When tau-boride Ni21B6Sb2 is calculated with r2SCAN, the mean atomic volume is 10.0 Å³ per atom. Experiment gives it a volume of 10.22 Å³/atom (diffraction).
We ran r2SCAN+rVV10 on HgGaAlTe4 (space group I-4) and found that its mean atomic volume is 32.0 Å³ per atom.